- magnetite (Fe3O4) (Fd-3m), +1.2% biaxial strain in the (001) plane: GGA-PBE (remark: not the ground state) cell volume per atom 11.1 Å3/atom [expt.: unstrained Fe3O4 (Fd-3m): volume 10.58 Å³/atom (293 K, diffraction)]